First-principles data

* CuPt-ordered Ga2AsSb (R3m), (11-20) surface, 6.3 Å film: PET-MAD-S 1.6 (machine-learned potential) surface energy 0.60 J/m²
* HfO<sub>2</sub> (hafnium(IV) oxide) (P4<sub>2</sub>/nmc, No. 137), (100) facet, d<sub>slab</sub> = 5.4 Å: DFT (PBE) surface energy 1.72 J/m²
* AlZr<sub>3</sub>, (111) thin film, about 8 Å thick, with magnesium in place of the outermost aluminum: PBE+rVV10L work function 4.19 eV
* Ge<sub>3</sub>Mg<sub>2</sub>O<sub>8</sub> (C2/m, No. 12): DFT (r2SCAN) formation energy -2.24 eV per atom
* BrPZn<sub>2</sub> (R3m, No. 160), isolated sheet, 2-layer slab: PET-OMAD-S+D3(BJ) (machine-learned potential) cleavage energy 0.46 J/m²
* rocksalt cadmium monoxide: DFT (PBEsol) lattice constant a 4.707 Å, density 8.178 g/cm³, mean distance to the nearest neighbour 2.354 Å, mean distance from Cd to its 6 nearest neighbours 2.354 Å; vs lab value: a = 4.695 Å (298 K), density 8.2 g/cm³ (rock-salt)
* NaAgLi2S2 (P-4m2): SevenNet-0 (machine-learned potential) volume 19.1 Å³ per atom
* Mn (elemental manganese) (Fm-3m, No. 225), (311) facet, d<sub>slab</sub> = 13.6 Å: DFT (PBEsol) (remark: doubtful) work function 4.51 eV; vs lab value: Mn (I-43m): work function 3.8 eV (photoelectric)
* Hf<sub>4</sub>S<sub>2</sub>Se<sub>3</sub>Te<sub>3</sub> (P3m1, No. 156): PBE+D3(BJ) density of states within about 0.4 eV of the Fermi level 0.215 states/eV per atom
* rocksalt hafnium(III) nitride: DFT (r2SCAN) volume 11.6 Å³ per atom; vs lab value: volume 11.53 Å³/atom (diffraction)
* NaLi3H8N4 (I-4), neutral H vacancy (site 2 of 2), 32-atom cell: DFT (PBEsol) net spin moment of the cell 1 μB
* PbSSe<sub>2</sub>Zr (Cm, No. 8): rev-vdW-DF2 energy of mixing from PbZrS3 and PbZrSe3 in the R3m structure -12.93 meV/atom
* ThCr2Si2-type As<sub>2</sub>BaPd<sub>2</sub> (I4/mmm, No. 139), K on the Ba site, 1/5 substitution: PET-MAD-S 1.6 (machine-learned potential) substitution energy 1.85 eV
* Ta3CN2 (Cm), O substituting for N (site 1 of 2), 1 in 12: DFT (r2SCAN) substitution energy -1.75 eV
* Li<sub>2</sub>Y (Fd-3m, No. 227), neutral Li on the Y site, 24-atom supercell: DFT (LDA) (remark: doubtful: the average over energy may be far from the value at the Fermi level itself, and can even change the other way) density of states within about 0.4 eV of the Fermi level 0.955 states/eV per atom
* Pb<sub>4</sub>STe<sub>3</sub> (Pm-3m, No. 221): PET-MAD-S 1.6 (machine-learned potential) volume 33.2 Å³ per atom
* As<sub>4</sub>BGa<sub>3</sub> (P-43m, No. 215), S on the As site, 1/16 substitution: DFT (r2SCAN) computed widest gap near the Fermi level 0.693 eV, computed gap between filled and empty levels 0.000 eV
* wurtzite indium monoarsenide, (10-10) facet, d<sub>slab</sub> = 14.9 Å: r2SCAN+rVV10 computed smallest direct gap 0.694 eV; vs lab value: InAs (wurtzite, P63mc): band gap 0.44 eV (nanostructure, 300 K, polarized photocurrent spectroscopy)
* AsNbPTa (Imm2, No. 44), (010) facet, d<sub>slab</sub> = 3.4 Å: DFT (PBEsol) surface energy 2.12 J/m²
* CoH<sub>4</sub>Ni<sub>3</sub> (Pm-3m, No. 221): vdW-DF-cx density of states within about 0.4 eV of the Fermi level 0.844 states/eV per atom, spin polarisation near the Fermi level -22.35 %, largest spin moment on one atom 0.485 μB
* Al<sub>2</sub>As<sub>2</sub>In<sub>3</sub>Sb<sub>3</sub> (Imm2, No. 44), (100) facet, d<sub>slab</sub> = 4.4 Å: DFT (PBE) mean distance to the nearest neighbour 2.613 Å, distance between the film's outermost nuclei 3.470 Å, shortest distance between two atoms 2.419 Å
* AlGaP<sub>2</sub> (P3m1, No. 156), (11-20) facet, d<sub>slab</sub> = 9.6 Å: DFT (PBEsol) electron affinity 4.03 eV
* Ba2LaPO6 (Fm-3m): RPBE formation energy -2.56 eV per atom
* FeNi (Pmma, No. 51), (001) facet, d<sub>slab</sub> = 4.3 Å: DFT (PBEsol) surface energy 2.37 J/m²
* GeBiSbTe4 (R3m): DFT (LDA) bulk modulus 43 GPa
* Al<sub>2</sub>LaO<sub>6</sub>Y (R32, No. 155), neutral La vacancy, 40-atom supercell, elemental reference states: DFT (PBE) formation energy 12.40 eV
* Ga4Se3S, neutral Se-on-Ga antisite (site 4 of 4) in a sheet, 32-atom cell: HSE06@PBE (remark: doubtful) ionization energy 5.79 eV
* AlBN<sub>2</sub> (P3m1, No. 156), (11-20) facet, d<sub>slab</sub> = 7.1 Å: DFT (PBE) (remark: doubtful: it includes the strain energy of another functional's geometry) surface energy 0.96 J/m²
* AlNa<sub>3</sub>P<sub>2</sub> (C2/c, No. 15), neutral Na interstitial, 24-atom supercell, elemental reference states: PET-OMat-S (machine-learned potential) formation energy 0.65 eV
* Hg<sub>3</sub>Se<sub>2</sub>Te<sub>2</sub>Zn (Cm, No. 8), (010) facet, d<sub>slab</sub> = 8.7 Å: MACE-MPA-0 (machine-learned potential) surface energy 0.09 J/m²
* CoHfNiSi<sub>2</sub> (P4/nmm, No. 129): PET-OMat-S (machine-learned potential) elastic constant C44 97.73 GPa, Poisson's ratio (Hill average) 0.299, longitudinal speed of sound in a polycrystal 5.794 km/s, transverse speed of sound in a polycrystal 3.103 km/s, elastic Debye temperature 433.8 K
* Si3N4, (0001) film, about 7 Å thick, with Sb for the outermost N: revPBE+D3(BJ) computed band gap 1.56 eV